Simulation summary

r²SCAN run on CdAuSn (P63/mmc) (remark: doubtful) finished: electronic DOS in a window of about ±0.2 eV centered on the Fermi energy = 0.341 states/eV per atom
GGA-PBEsol run on trigonal CuAl₂ (P3̄m1, no. 164) finished: electronic DOS in a window of about ±0.2 eV centered on the Fermi energy = 0.226 states/eV per atom, shear modulus (VRH average) = 57.13 GPa, E_VRH = 144.8 GPa, c11 = 151.1 GPa, c12 = 56.17 GPa, c13 = 86.62 GPa; vs lab value: CuAl2 (I4/mcm): shear modulus = 41.4 GPa (4.2 K, ultrasonic pulse-echo); CuAl2 (body-centred tetragonal, I4/mcm): Young's modulus = 105 GPa
GGA-PBEsol run on rock-salt TiC (Fm3̄m, no. 225), -1.2% isotropic strain within the (001) plane finished: electronic DOS in a window of about ±0.2 eV centered on the Fermi energy = 0.148 states/eV per atom, polarization-averaged intraband plasma energy = 3.637 eV, ab-plane unscreened plasma frequency = 3.647 eV, Drude plasma frequency for light polarized along c = 3.618 eV, orientation-averaged ρλ product = 23.11 10⁻¹⁶ Ω m², ρ0λ within the basal plane = 23.17 10⁻¹⁶ Ω m²
DFT-LDA run on cubic K (Im3̄m, no. 229), -2% [110] uniaxial strain finished: electronic DOS in a window of about ±0.2 eV centered on the Fermi energy = 0.661 states/eV per atom, avg. Fermi velocity vF = 8.677 10⁵ m/s, polarization-averaged intraband plasma energy = 4.701 eV, orientation-averaged ρλ product = 19.15 10⁻¹⁶ Ω m², elastic strain energy = 0.218 meV/atom, axial stress under uniaxial loading (tensile positive) = -0.103 GPa; vs lab value: unstrained K (Im-3m): plasma energy = 3.9 eV
DFT-LDA run on B2 RuGa (Pm-3m), +2% biaxial strain in the (110) plane, other dimensions held finished: electronic DOS in a window of about ±0.2 eV centered on the Fermi energy = 0.929 states/eV per atom, avg. Fermi velocity vF = 4.664 10⁵ m/s, polarization-averaged intraband plasma energy = 7.486 eV, orientation-averaged ρλ product = 5.689 10⁻¹⁶ Ω m², elastic strain energy = 17.02 meV/atom, average in-plane stress (σxx + σyy)/2 (tensile > 0) = 10.01 GPa
GGA-PBE run on rock-salt LaTe (Fm3̄m, no. 225), -4.5% isotropic strain within the (111) plane finished: electronic DOS in a window of about ±0.2 eV centered on the Fermi energy = 0.524 states/eV per atom, avg. Fermi velocity vF = 7.998 10⁵ m/s, average in-plane stress (σxx + σyy)/2 (tensile > 0) = -1.793 GPa
GGA-PBEsol run on cubic AuGa (P2₁3, no. 198) finished: electronic DOS in a window of about ±0.2 eV centered on the Fermi energy = 0.309 states/eV per atom
GGA-PBE run on rock-salt HfC, [001]–[110] shear strain: +3% finished: electronic DOS in a window of about ±0.2 eV centered on the Fermi energy = 0.140 states/eV per atom, elastic strain energy = 6.211 meV/atom, shear stress τ = 5.294 GPa
DFT-LDA run on hexagonal Ag₂O (P3̄m1, no. 164), constrained to the Ag₂F lattice finished: electronic DOS in a window of about ±0.2 eV centered on the Fermi energy = 0.837 states/eV per atom, avg. Fermi velocity vF = 2.561 10⁵ m/s
r²SCAN run on trigonal AlWCN (P3m1, no. 156) finished: electronic DOS in a window of about ±0.2 eV centered on the Fermi energy = 0.228 states/eV per atom, avg. Fermi velocity vF = 4.105 10⁵ m/s
GGA-PBEsol run on B2 TiRu (Pm3̄m, no. 221), +1% isotropic strain within the (110) plane finished: electronic DOS in a window of about ±0.2 eV centered on the Fermi energy = 0.253 states/eV per atom, avg. Fermi velocity vF = 7.245 10⁵ m/s, polarization-averaged intraband plasma energy = 4.880 eV, orientation-averaged ρλ product = 14.89 10⁻¹⁶ Ω m², elastic strain energy = 3.326 meV/atom, average in-plane stress (σxx + σyy)/2 (tensile > 0) = 3.801 GPa
LDA (VWN) run on rhombohedral GeP₃ (R3̄m, no. 166), constrained to the SnP₃ lattice finished: electronic DOS in a window of about ±0.2 eV centered on the Fermi energy = 0.251 states/eV per atom
vdW-DF-C09 run on cubic Pt₃In (Pm3̄m, no. 221), constrained to the Ag₃In lattice finished: electronic DOS in a window of about ±0.2 eV centered on the Fermi energy = 0.868 states/eV per atom, avg. Fermi velocity vF = 3.555 10⁵ m/s
DFT-LDA run on HfZrMo2N4 (P4/mmm) finished: electronic DOS in a window of about ±0.2 eV centered on the Fermi energy = 0.637 states/eV per atom
WC run on trigonal Zr₂TiN₃ (P3̄m1, no. 164) finished: electronic DOS in a window of about ±0.2 eV centered on the Fermi energy = 0.339 states/eV per atom
r²SCAN run on bct In, +2% [100] uniaxial strain finished: electronic DOS in a window of about ±0.2 eV centered on the Fermi energy = 0.427 states/eV per atom, avg. Fermi velocity vF = 15.62 10⁵ m/s, axial stress under uniaxial loading (tensile positive) = 0.141 GPa
r²SCAN run on AlB2-type MgB₂ finished: electronic DOS in a window of about ±0.2 eV centered on the Fermi energy = 0.218 states/eV per atom, avg. Fermi velocity vF = 8.697 10⁵ m/s, polarization-averaged intraband plasma energy = 7.079 eV, ab-plane unscreened plasma frequency = 7.247 eV, Drude plasma frequency for light polarized along c = 6.730 eV, orientation-averaged ρλ product = 9.319 10⁻¹⁶ Ω m²; vs lab value: plasma energy = 6.3 eV (roughly, along c, from the spectral weight below 1.7 eV, at room temperature, by ellipsometry and reflectivity, on a single crystal), plasma energy = 6.3 eV (in the basal plane, 295 K, ellipsometry and reflectivity)
r²SCAN run on cubic ScH₂ (Fm3̄m, no. 225), constrained to the TiH₂ lattice finished: electronic DOS in a window of about ±0.2 eV centered on the Fermi energy = 0.180 states/eV per atom, avg. Fermi velocity vF = 6.842 10⁵ m/s, polarization-averaged intraband plasma energy = 5.635 eV, orientation-averaged ρλ product = 10.77 10⁻¹⁶ Ω m²
GGA-PBEsol run on CuGeP2 (I-42d) finished: electronic DOS in a window of about ±0.2 eV centered on the Fermi energy = 0.485 states/eV per atom, shear modulus (VRH average) = 18.95 GPa, E_VRH = 53.26 GPa, c11 = 103.1 GPa, c12 = 96.18 GPa, c13 = 79.54 GPa
r²SCAN run on tetragonal RhPtCu₂ (P4/mmm, no. 123) finished: electronic DOS in a window of about ±0.2 eV centered on the Fermi energy = 0.901 states/eV per atom, avg. Fermi velocity vF = 3.155 10⁵ m/s, degree of spin polarisation around EF = -66.78 %, largest on-site spin moment = 0.941 μB
GGA-PBEsol run on VTaNbC3 (I4mm), on the lattice of TiTaNbC3 finished: electronic DOS in a window of about ±0.2 eV centered on the Fermi energy = 0.429 states/eV per atom, polarization-averaged intraband plasma energy = 5.603 eV, ab-plane unscreened plasma frequency = 6.437 eV, Drude plasma frequency for light polarized along c = 3.366 eV, orientation-averaged ρλ product = 8.978 10⁻¹⁶ Ω m², ρ0λ within the basal plane = 6.937 10⁻¹⁶ Ω m²
r²SCAN run on IrO2 (P42/mnm) finished: electronic DOS in a window of about ±0.2 eV centered on the Fermi energy = 0.473 states/eV per atom
GGA-PBEsol run on α-Ta₂C finished: electronic DOS in a window of about ±0.2 eV centered on the Fermi energy = 0.232 states/eV per atom, avg. Fermi velocity vF = 4.414 10⁵ m/s, polarization-averaged intraband plasma energy = 3.590 eV, ab-plane unscreened plasma frequency = 3.454 eV, Drude plasma frequency for light polarized along c = 3.847 eV, orientation-averaged ρλ product = 22.66 10⁻¹⁶ Ω m²
DFT-LDA run on tetragonal NiCu₃ (P4/mmm, no. 123) finished: electronic DOS in a window of about ±0.2 eV centered on the Fermi energy = 0.522 states/eV per atom, avg. Fermi velocity vF = 5.281 10⁵ m/s
r²SCAN run on hexagonal TaN (P6̄2m, no. 189) finished: electronic DOS in a window of about ±0.2 eV centered on the Fermi energy = 0.085 states/eV per atom, polarization-averaged intraband plasma energy = 3.244 eV, ab-plane unscreened plasma frequency = 3.254 eV, Drude plasma frequency for light polarized along c = 3.223 eV, orientation-averaged ρλ product = 36.15 10⁻¹⁶ Ω m², ρ0λ within the basal plane = 34.83 10⁻¹⁶ Ω m²
r²SCAN run on tetragonal ZrHfC₂ (P4/mmm, no. 123) finished: electronic DOS in a window of about ±0.2 eV centered on the Fermi energy = 0.120 states/eV per atom, shear modulus (VRH average) = 182.4 GPa, E_VRH = 435.9 GPa, c11 = 476.3 GPa, c12 = 126.4 GPa, c13 = 110.0 GPa
r²SCAN+SOC run on trigonal Pd₂AuCuSn (P3m1, no. 156) finished: electronic DOS in a window of about ±0.2 eV centered on the Fermi energy = 0.424 states/eV per atom
GGA-PBEsol run on tetragonal TiTaNb₂ (P4mm, no. 99), constrained to the TiTaMo₂ lattice finished: electronic DOS in a window of about ±0.2 eV centered on the Fermi energy = 1.510 states/eV per atom, avg. Fermi velocity vF = 4.104 10⁵ m/s, polarization-averaged intraband plasma energy = 7.537 eV, ab-plane unscreened plasma frequency = 7.880 eV, Drude plasma frequency for light polarized along c = 6.797 eV, orientation-averaged ρλ product = 4.462 10⁻¹⁶ Ω m²
r²SCAN+D4 run on Ba2N (R-3m), +2.4% biaxial strain in the (0001) plane finished: electronic DOS in a window of about ±0.2 eV centered on the Fermi energy = 0.468 states/eV per atom, avg. Fermi velocity vF = 3.435 10⁵ m/s
GGA-PBEsol run on WVC2 (P-4m2) finished: electronic DOS in a window of about ±0.2 eV centered on the Fermi energy = 0.606 states/eV per atom, avg. Fermi velocity vF = 3.763 10⁵ m/s, shear modulus (VRH average) = 57.81 GPa, E_VRH = 160.7 GPa, c11 = 320.1 GPa, c12 = 215.9 GPa
GGA-PBEsol run on hexagonal ZrC₂ (P6/mmm, no. 191), constrained to the ZrB₂ lattice finished: electronic DOS in a window of about ±0.2 eV centered on the Fermi energy = 0.311 states/eV per atom, avg. Fermi velocity vF = 8.186 10⁵ m/s, polarization-averaged intraband plasma energy = 7.998 eV, ab-plane unscreened plasma frequency = 8.450 eV, Drude plasma frequency for light polarized along c = 7.007 eV, orientation-averaged ρλ product = 7.101 10⁻¹⁶ Ω m²
vdW-DF2 run on rhombohedral ZrHfN₂ (R3̄m, no. 166) finished: electronic DOS in a window of about ±0.2 eV centered on the Fermi energy = 0.316 states/eV per atom, avg. Fermi velocity vF = 8.503 10⁵ m/s